HSE06+D3 predicts that LaBiOS2 in P4/nmm has a ΔHf of -1.92 eV/atom.

DFT (r2SCAN) gives v_N× in NiLaBN in P4/nmm a total magnetic moment change ΔM upon vacancy formation of 0.87 Bohr magnetons.

r2SCAN+rVV10 gives rock-salt EuTe a total magnetic moment per atom of 3.50 Bohr magnetons per atom.

r2SCAN+rVV10 predicts that InBi4Se7 in P3m1 has a density ρ of 7.14 g/cm³, an energy above the convex hull of competing phases of 5 meV per atom and an atomisation energy per atom of 3.12 eV/atom.

r2SCAN+rVV10 gives OsBi24As7S48 in P1 (remark: the magnetic order is undecided) a maximum on-site magnetic moment of 0.44 Bohr magnetons, a volume magnetization μ0M of 0.01 T and an energy of the lowest non-ferromagnetic order relative to the ferromagnetic state of 0.0 meV per magnetic atom.

r2SCAN disordered spins gives CrGe in P2_13 (transition: Néel) a Néel temperature in the mean-field approximation from disordered local moments of 433 K.

r2SCAN+rVV10 gives KBaBiO4 in I4mm a volume per atom of 16.9 Å³/atom.

DFT (r2SCAN) gives MgSi(BO3)2 in R-3 a density ρ of 3.46 g/cm³, an energy above the convex hull of competing phases of 60 meV per atom and an atomisation energy per atom of 6.33 eV/atom.

HSEsol predicts that Cs7RbHg4Ge4Te16 in F222 has a total magnetic moment per atom of 0.00 Bohr magnetons per atom.

r2SCAN+rVV10 gives tetragonal GeS2 in I-42d a density ρ of 3.25 g/cm³, an energy above the convex hull of competing phases of -117 meV per atom and an atomisation energy per atom of 3.79 eV/atom. When GeS2 (orthorhombic, Fdd2) is measured, the density is 3.01 g/cm³ (298 K). When GeS2 (phase not stated) is measured, the cohesive energy is 3.63 eV per atom (heats of formation).

DFT (r2SCAN) gives a neutral O vacancy in La2ZnO4 in Pnma (O-rich) an energy of formation of 4.51 eV.

hybrid DFT (HSE06) predicts that WMnO4 in P2/c has a calculated bandgap energy of 3.53 eV.

r2SCAN with independent particles and HSE06's gap predicts that In2Ge2O7 in Fd-3m (gap: HSE06, wavelength: 589, thickness: 500) has a polarization-dependent absorption edge shift of 0.00 eV, an absorption coefficient at 589 nm of 0.00 per μm, a photovoltaic efficiency limit for an absorber thickness of 500 nm of 0.0 %, an independent-particle electronic dielectric constant of 3.94 and an Abbe no. of 33.8.

DFT (r2SCAN) gives Rh7Ti in Fm-3m a G-modulus of 153 GPa and a modulus of elasticity in tension of 385 GPa.

r2SCAN+D4 predicts that Zr2Se3S3 in Pm has a bulk modulus of 36 GPa.

hybrid DFT (HSE06) predicts that GaInZnO4 in Cm has a calculated smallest valence-to-conduction band separation at the same k-point of 3.29 eV and a bandgap calculated with spin–orbit coupling (SOC) of 2.99 eV. Experiment gives GaInZnO4 (R-3m) a band gap of 3.27 eV (powder, optical gap) and a band gap of 3.5 eV (single crystal).